Calculations on MgCd2SSe2 in Imm2 ((001) plane strained biaxially by -1.2%) with HSE03 yield a calculated bandgap of 1.9 eV. Calculations on ordered In0.75Ga0.25Se in Pm (uniaxially strained by -1.2% along [100]) with HSE06@PBE yield a calculated bandgap of 1.0 eV. Calculations on TiSn3O8 in C222 with hybrid DFT (HSE06) yield a calculated bandgap of 4.0 eV. With GW (G0W0 from PBE), we obtain for Al3PAs2 in Cmc21 a calculated bandgap of 2.5 eV. Experiment gives unstrained Cu3BiS3 (P212121) an optical gap of 1.4 eV (direct forbidden Tauc fit, optical absorption). With hybrid DFT (HSE06), we obtain for Cu3BiS3 in P212121 (-3.6% biaxial strain in the (100) plane) a calculated bandgap of 1.2 eV. With optB86b-vdW, we obtain for Mo3ReS8 in Pmm2 (-4.5% equibiaxial strain in (010), other strain components zero) a calculated bandgap of 0.0 eV. Calculations on 211 MAX phase Zr2AlC with revTPSS yield a calculated bandgap of 0.0 eV. Calculations on Ba4Hf3ZrS12 in P-1 (-2% uniaxial strain along [001]) with DFT (PBEsol) yield a calculated bandgap of 1.0 eV. With HSE06@PBE, we obtain for In2GaAlN4 in P3m1 (P3m1 order with 10% unlike pairs) a calculated bandgap of 1.2 eV. Calculations on Zr4AlN3 in P63/mmc (at 5 GPa) with DFT (PBEsol) yield a calculated bandgap of 0.0 eV. Calculations on ordered Sn0.5Ge0.5Se in Pmc21 ((001) plane strained biaxially by +1.5%) with HSE06@PBE yield a calculated bandgap of 1.1 eV. With hybrid DFT (HSE06), we obtain for a 2D slab of GeS (germanium monosulfide) (lattice parameters set to GeSe values) a calculated bandgap of 2.4 eV. Measurements on GeO2 (rutile, P42/mnm) at ambient pressure find a band gap of 4.6 eV (single crystal, spectroscopic ellipsometry). With HSE06@PBE, we obtain for rutile GeO2 in P42/mnm (at 8 GPa) a calculated bandgap of 4.2 eV. Calculations on InAl2N3 in Cm with DFT (PBEsol) yield a calculated bandgap of 1.6 eV. Calculations on Al4PAs2Sb in Pm (-0.75% biaxial strain in the (010) plane) with MS2 yield a calculated bandgap of 1.3 eV. With optB88-vdW, we obtain for NbSbCl in R3m a calculated bandgap of 0.0 eV.